Simulation summary

Q: What does PET-MAD-S 1.6 (machine-learned potential) give for cubic double perovskite PMW?
A: The mean atomic volume is 13 Å^3/atom.
Measurements on Pb2MgWO6 (Pnma) find a volume of 12.90 Å³/atom (diffraction).

Task: estimate the DFT (PBEsol) result for trigonal TiO2 (titania) in P3_121 (remark: without LO-TO splitting).
Answer: highest-frequency Γ mode without LO–TO splitting 975 cm⁻¹
Experiment gives TiO2 (rutile, P42/mnm) a highest zone-centre phonon of 826 cm⁻¹ (Raman).

Q: What does rev-vdW-DF2 give for rhombohedral Si2C3 in R3m?
A: The E_form is 0.5 eV per atom.

Task: estimate the DFT (PBEsol) result for trigonal C5Si3 in P3m1.
Answer: DOS near EF (about ±0.2 eV) 0.176 states/eV per atom

Task: estimate the r2SCAN meta-GGA result for a free-standing 2D crystal of ReWS3Se (keeping the NbWS3Se lattice) (remark: doubtful).
Answer: WF 4.5 eV

Task: estimate the DFT-LDA result for tetragonal Ba3CaP2O in P4/mmm.
Answer: DOS near EF (about ±0.2 eV) 0.230 states/eV per atom

Task: estimate the PET-OMat-S (machine-learned potential) result for monoclinic ordered Zr0.5Ti0.5N in C2/m.
Answer: E_form -1.8 eV per atom

Task: estimate the DFT (PBEsol) result for BaCaNI in Pmm2 (at 2 GPa).
Answer: distance from nitrogen to the furthest atom in its first coordination sphere 2.496 Å and dilatation ΔV/V -5.727 %